According to HSE06+D3, CdCl2-type NiCl2 [R-3m] (remark: D3 may have made this false) has a static dielectric constant ε0 of 5.3.
According to GGA-PBEsol, melilite-type Sr2CdGe2OS6 has an a of 9.590 Å and a lattice parameter c of 6.150 Å. In the lab, it shows a = 9.573 Å (tetragonal).
According to rev-vdW-DF2, Mn5Si3-type Zr5Si3 [P63/mcm] has a volume per atom of 19.1 A^3/atom. As measured, it has a volume of 18.71 Å³/atom (diffraction).
At the HSE06 hybrid DFT level, bcc niobium shows a volume per atom of 17.9 A^3/atom. Experimentally, it has a volume of 18.56 Å³/atom (diffraction).
According to r²SCAN+D3, C15 HfV2 [Fd-3m, No. 227] has a magnetization M of 0.26 μ_B/atom.
According to r²SCAN+D3, CsTa3O6(SeO3)2 [P-3m1, No. 164] has a calculated smallest direct band-gap energy Eg,dir of 3.18 eV.
According to PBE0, Fe2Ge3 [P-4c2, No. 116] has a heat of formation of 0.16 eV atom⁻¹.
At the HSE06+D3 level, Gd-211 (Gd211) shows a static dielectric constant ε0 of 17.9. Measurements on BaGd2CuO5 (Pnma) find a static permittivity of 16 (ceramic, microwave frequency).
According to vdW-DF3-opt2, chromium(III) sulfate [R-3, No. 148] has a heat of formation of -1.59 eV atom⁻¹. In experiments on it, the formation enthalpy is -1.775 eV/atom (298 K).
According to PBE+D3, KAg11V4O16 [Pbca, No. 61] has an a of 10.446 Å, a unit-cell edge length b of 16.525 Å and a lattice parameter c of 10.603 Å.
At the revPBE+D3 level, klockmannite copper(II) selenide [P63/mmc, No. 194] shows an a of 3.951 Å and a lattice parameter c of 17.045 Å. Experimentally, CuSe (P63/mmc) has a = 3.94, c = 17.25 Å (covellite type (B18)).
At the PET-MAD (a learned potential that was trained on r²SCAN), at its own relaxed structure and not DFT's level, osmium digermanide [C2/m, No. 12] shows a heat of formation of -0.04 eV atom⁻¹.
At the r2SCAN meta-GGA level, Cs2W3O9(TeO3) [P63, No. 173] shows a calculated band-gap energy of 3.16 eV.
According to HSEsol, Zr2InC MAX phase [P63/mmc, No. 194] has a volume per atom of 17.9 A^3/atom.
At the PBE0 level, erbium phosphate [I41/amd, No. 141] (remark: the highest of several in any direction) shows a zone-centre longitudinal optic mode frequency of 1209 cm^-1.
At the QSGW level, rock-salt rubidium bromide [Fm-3m, No. 225] (using the r2SCAN-rVV10 relaxed structure) shows a calculated smallest direct band-gap energy Eg,dir of 8.55 eV. As measured, it has a band gap of 7.7 eV (single crystal).
At the BLYP level, RhGa3 [P42/mnm] shows an a of 6.667 Å and a lattice parameter c of 6.936 Å. In the lab, RhGa3 (P42/mnm) shows a = 6.481, c = 6.527 Å (powder XRD).
At the B3LYP level, BaEu2ZnO5 [Pnma, No. 62] shows an a of 12.640 Å, a unit-cell edge length b of 5.833 Å and a lattice parameter c of 7.288 Å. Experiment gives it a = 7.179, b = 12.536, c = 5.791 Å (orthorhombic green phase (BaY2CuO5 type), (Pbnm setting, x-ray powder Rietveld refinement, on the paper's own axes).
At the r²SCAN+U+rVV10 level, double perovskite cesium sodium iron chloride [Fm-3m, No. 225] shows an a of 10.265 Å. Measurements on it find a = 10.278 Å (30 K, neutron powder diffraction).
According to r²SCAN+D3, Na2Mg(CO3)2 [R-3] has a volume per atom of 10.2 A^3/atom. In the lab, it shows a volume of 10.52 Å³/atom (diffraction).
According to HSEsol, pyrite iron disulfide [Pa-3, No. 205] has a spin moment at the Fe site of 0.00 Bohr magnetons.
At the r2SCAN meta-GGA level, CaMn2O4 marokite shows a volume per atom of 10.8 A^3/atom. Measurements on CaMn2O4 (Pbcm) find a volume of 10.64 Å³/atom (2 K, diffraction).
At the BLYP level, B2 zirconium cobalt shows a heat of formation of -0.35 eV atom⁻¹. As measured, it has a formation enthalpy of -71.6 kJ/mol (298 K, direct synthesis calorimetry).
At the revPBE+D3 level, NdVO4 [I41/amd] shows an a of 7.372 Å and a lattice parameter c of 6.457 Å. Experimentally, NdVO4 (I41/amd) has a = 7.31, c = 6.42 Å (ZrSiO4 type).